First-principles data

* intermetallic Ti3Ir2Zn3 (P-62m), (10-10) surface plane, thickness t = 12.0 Å: HSE (remark: doubtful: it includes the strain energy of another functional's geometry) E_surf 2.4 J/m²
* PtAg3 (P-6m2), Mg substituting for Ag (next to 12 Ag), 8.33% Mg: r²SCAN DOS within ~0.4 eV of E_F 0.379 states/eV per atom
* Pt5Ni (P-62m), (10-10) surface, 4.1 Å film: GGA-PBEsol E_surf 2.3 J/m²
* TiTa2C2 (C2/c): HSE DOS within ~0.2 eV of E_F 0.415 states/eV per atom
* HfTa3Mn2Au18 (I4mm): r²SCAN (remark: doubtful) DOS within ~0.4 eV of E_F 0.746 states/eV per atom
* beryllium zinc tin arsenide (BeZnSn2As4) (I-42m), (100) surface plane, thickness t = 14.4 Å: HSE electron affinity 4.2 eV
* radium strontium sulfide (RaSr3S4) (Cmmm), Y_Sr defect (site 2 of 2), dopant: Y, 16.7%: GGA-PBEsol calculated max. energy gap near E_F 1.806 eV, calculated highest occupied to lowest unoccupied eigenvalue gap 0.000 eV
* Pb2SeTe (C2/m): HISS calculated E_g (direct) 1.109 eV [measured: PbSe0.5Te0.5 (alloy, Fm-3m): band gap 0.3 eV (300 K, optical gap)]
* chromium tantalum niobium carbide (Cr2TaNbC4) (R-3m), (11-20) surface plane, thickness t = 4.6 Å: r²SCAN net magnetic moment μ 0.4 μB/atom
* AcFI2, Te substituting for I in a sheet, 1 in 18: HISS net spin magnetisation per cell 1 μB, largest atomic spin magnetic moment 0.731 μB
* InAl2NAs2, film with its surfaces parallel to the (11-20) planes, ca. 8 Å thick, in the ordered crystal's own setting, outermost As sites occupied by P: HISS (remark: doubtful: the k-points may have missed a band edge, or a crossing of bands) calculated band gap E_g 2.0 eV
* Ag2Cu7 (C2/m), (100) surface, 10.4 Å film: MACE-MPA-0 (machine-learned potential) E_surf 1.2 J/m²
* intermetallic NbAu4, film with its surfaces parallel to the (0001) planes, slab thickness ca. 12 Å, Miller indices {111} in the underlying cubic lattice, Ag substitution at the outermost Au positions: GGA-PBEsol vacuum work function 4.5 eV
* Pd4CuIn (C2/m), (110) surface, 10.4 Å film: r²SCAN E_surf 1.6 J/m²
* Pt2Cu (Cmcm), (001) surface, 3.9 Å film: r2SCAN+SOC vacuum work function 5.4 eV
* InGa3BP5 (R3m), (11-20) surface plane, thickness t = 3.8 Å: GGA-PBEsol IP 5.4 eV